When TlPbI₂Br [#47] (at 0.5 GPa) is calculated with r2SCAN, the longest Br–neighbour distance in the first coordination sphere is 2.855 Å and the change in cell volume is -2.747 %.
We ran TM on Mn2Au3 [I4/mmm] and found that its magnetic moment per atom is 1.63 Bohr magnetons per atom.
When Se [R-3m] (at 2 GPa) is calculated with LDA, the average volume per atom is 22.1 Å3/atom. In the lab, Se (P21/c) at ambient pressure shows a volume of 30.13 Å³/atom (diffraction).
When barium indium oxide (BaInO₃) [#221] is calculated with LDA, the bulk modulus is 127 GPa.
We ran PBEsol on Sc3VCo4 [P4/mmm] and found that its E_f is -0.28 eV/atom.
We ran LDA on C₁₀H₂I₂O₂S₂ [#14] (at 6 GPa) and found that its calculated smallest valence-to-conduction band gap at the same k-point is 0.402 eV.
When ordered MoTe₁.₂₅S₀.₇₅ [#8] is calculated with optB88-vdW, the average electron effective mass is 0.68 m_e.
When copper zinc indium sulfide (Cu₂ZnIn₂S₅) [#8] is calculated with HSE06, the calculated band gap is 1.22 eV.
We ran r2SCAN on ZrNb₂Ti₃Ge₂Si [#38] (+2.4% biaxial strain in the (010) plane) and found that its lattice parameter along the a axis is 3.747 Å, its unit-cell parameter b is 11.79 Å, its c-axis length is 7.044 Å, its D_calc is 6.341 g/cm^3, its nearest-neighbor distance averaged over all atoms is 2.632 Å and its shortest Ge nearest-neighbour distance is 2.597 Å.
When barium strontium zirconium oxide (BaSr₃Zr₄O₁₂) [#38] is calculated with PBEsol (remark: doubtful), the direction-averaged hole mass mh (harmonic mean) is 2.009 m_e.
We ran PBEsol on lanthanum iron aluminum oxide (La₃FeAl₂O₉) [#65] (+1.6% uniaxial strain along [010]) and found that its magnetic moment per atom is 0.08 Bohr magnetons per atom.
We ran SG4 on Hf3Ge2 [P4/mbm] (-3.6% biaxial strain in the (001) plane) and found that its N(E) within ~0.2 eV of EF is 0.680 states/eV per atom, its energy relative to the unstrained structure is 41.75 meV/atom and its mean in-plane stress σ∥ (positive = tensile) is -10.91 GPa.
We ran r2SCAN on LaFBr₂ [#160] (on the lattice of LaFI2) and found that its calculated band gap is 4.38 eV.
We ran MACE-MPA-0 (machine-learned potential) on Ti3VAl2N2 [P-3m1] (P-3m1 order with 0% unlike pairs) and found that its relative energy vs. P3m1 ordering is 1.697 meV/atom.
When zirconium iron germanide (ZrFe₂Ge) [#225] is calculated with r2SCAN, the elastic stiffness coefficient c44 is 111.0 GPa, the Poisson's ratio (Voigt–Reuss–Hill average) is 0.262, the vL (polycrystal) is 6.482 km/s, the shear sound speed (polycrystalline) is 3.680 km/s and the elastic Debye temperature θD is 514.3 K.
We ran PBEsol on cobalt nickel germanide (CoNi₂Ge) [#123] and found that its D_calc is 9.476 g/cm^3, its nearest-neighbor distance averaged over all atoms is 2.462 Å, its lattice parameter along the a axis is 3.481 Å, its c-axis length is 3.600 Å and its average distance from the Ge site to its 12 nearest neighbors is 2.490 Å.